First-principles data

ZrHfC2 [P4/mmm] | revPBE | DOS near EF (about ±0.2 eV): 0.140 states/eV per atom
CSi2 [Imma], (110) surface plane, 5.1 Å thick layer | DFT (PBE) | DOS near EF (about ±0.2 eV): 0.114 states/eV per atom
NbNBr [P3m1] | DFT (PBEsol) | DOS near EF (about ±0.2 eV): 1.058 states/eV per atom | average vF: 2.196 10⁵ m/s
Ni2Pt2Co [Imm2], (010) surface plane, 3.6 Å thick layer | DFT (r2SCAN) | DOS near EF (about ±0.2 eV): 0.974 states/eV per atom | spin polarization ratio near the Fermi energy: -65.72 % | maximum local spin moment: 2.210 Bohr magnetons
PtNiGe2 [Pmc21], (010) surface, 6.1 Å film | DFT (PBE) | DOS near EF (about ±0.2 eV): 0.626 states/eV per atom
fcc Co | AM05 | DOS near EF (about ±0.2 eV): 1.162 states/eV per atom | average vF: 3.691 10⁵ m/s | spin polarization ratio near the Fermi energy: -74.10 % | maximum local spin moment: 1.604 Bohr magnetons; vs observed: Co (cubic close-packed (fcc), nanocrystalline, Fm-3m): ordered moment 1.8 μB (film, 21.6 nm, for Co, 300 K, SQUID magnetometry)
NbSSe [P63mc], sheet, 4 layers | PBE+D3(BJ) | DOS near EF (about ±0.2 eV): 0.868 states/eV per atom
TiWCN [P3m1], (11-20) surface, 7.2 Å film | DFT (PBEsol) | DOS near EF (about ±0.2 eV): 0.551 states/eV per atom